SiSe$_2$ in #20 by r2SCAN+D4 (remark: without LO-TO splitting) → highest optical phonon frequency at Γ 463 cm^-1 [measured: SiSe2 (bulk chain structure of edge-sharing tetrahedra, Ibam): highest zone-centre phonon = 515 cm⁻¹ (Raman)]
Ni$_2$B in #194 by AM05 (remark: without LO-TO splitting) → highest optical phonon frequency at Γ 691 cm^-1
Na$_2$TlInCl$_4$ in #10 by r2SCAN (remark: without LO-TO splitting) → highest optical phonon frequency at Γ 174 cm^-1
delafossite CuGaO2 in R-3m, +1% biaxial strain in the (10-10) plane by LDA (remark: without LO-TO splitting) → highest optical phonon frequency at Γ 711 cm^-1 [measured: unstrained CuGaO2 (rhombohedral delafossite, R-3m): highest zone-centre phonon = 729 cm⁻¹ (Raman spectroscopy)]
Cs$_2$MoOBr$_5$ in #107, ε$_{biax}$ = +3% in the (001) plane, all other strains zero by CHGNet 0.3.0 (machine-learned potential) (remark: without LO-TO splitting) → highest optical phonon frequency at Γ 786 cm^-1
MgCd$_2$Hg$_2$Te$_5$ in #160 by PBEsol (remark: without LO-TO splitting) → highest optical phonon frequency at Γ 254 cm^-1
Ag2HgGeSe4 in I-4 by r2SCAN (remark: without LO-TO splitting) → highest optical phonon frequency at Γ 253 cm^-1
AlB$_3$N$_4$ in #215 by PBEsol (remark: without LO-TO splitting) → highest optical phonon frequency at Γ 1019 cm^-1
In2Al2NP3 in Pmm2, +3% uniaxial strain along [010], other dimensions held by PET-OMAD-S (machine-learned potential) (remark: without LO-TO splitting) → highest optical phonon frequency at Γ 596 cm^-1
Al4BSb5 in Imm2 by PET-OMAD-S (machine-learned potential) (remark: without LO-TO splitting) → highest optical phonon frequency at Γ 521 cm^-1
Sr2ThS4 in Cmmm by SevenNet-l3i5 (machine-learned potential) (remark: without LO-TO splitting) → highest optical phonon frequency at Γ 268 cm^-1
wurtzite CdSe in #186, ε$_{biax}$ = +2% in the (10-10) plane, all other strains zero by HSEsol (remark: without LO-TO splitting) → highest optical phonon frequency at Γ 177 cm^-1
Cd$_4$S$_2$SeTe in #156 by PBEsol (remark: without LO-TO splitting) → highest optical phonon frequency at Γ 286 cm^-1
CdZn$_5$S$_4$Se$_2$ in #156 by PET-MAD-S 1.6 (machine-learned potential) (remark: without LO-TO splitting) → highest optical phonon frequency at Γ 344 cm^-1
WRh$_2$Cu in #139 by MACE-MPA-0 (machine-learned potential) (remark: without LO-TO splitting) → highest optical phonon frequency at Γ 214 cm^-1
GaAlSb$_2$ in #26 by PBEsol (remark: without LO-TO splitting) → highest optical phonon frequency at Γ 317 cm^-1